Simulation summary

Task: estimate the PET-OMat-S (machine-learned potential) result for WC-type VN (P-6m2).
Answer: ΔE relative to P63/mmc -68.30 meV atom⁻¹

Task: estimate the GGA-PBE result for Mn1 Pt1 S2 (P-3m1) (remark: not the ground state).
Answer: crystal density 8.179 g/cm³, mean NN distance 2.503 angstrom, lattice constant a 3.603 angstrom, unit-cell edge length c 5.674 angstrom and average S-site bond length (6 nearest neighbors) 2.518 angstrom

Task: estimate the GGA-PBEsol result for cubic CsCdCl3 (Pm-3m).
Answer: static dielectric constant κ 11.9

Q: What does r²SCAN give for Hf2 K1 La1 O6 (Amm2) (pressure 8 GPa, input symmetry Amm2 (No. 38))?
A: The calculated smallest direct gap is 4.290 eV.

Q: What does r²SCAN give for zirconium titanate (Pmn21) (under +6.75% shear between [100] and [010])?
A: The me* is 1.01 mₑ.

Task: estimate the AM05 result for beta-tridymite SiO2 (P63/mmc).
Answer: me* 2.83 mₑ
In experiments on SiO2 (amorphous), the electron mass is 0.5 m_e (film, tunnelling effective mass, thermally grown thin oxide, Fowler-Nordheim tunnelling).

Task: estimate the PET-MAD-S 1.6 (machine-learned potential) result for WC-type MoN (P-6m2) (+0.8% biaxial strain in the (0001) plane) (remark: without LO-TO splitting).
Answer: highest phonon wavenumber at q = 0 (without LO–TO splitting) 393 1/cm

Task: estimate the DFT-LDA result for rutile TiO2 (P42/mnm).
Answer: average volume per atom 10.1 Å^3/atom
Measurements on TiO2 (P42/mnm) find a volume of 10.41 Å³/atom (diffraction).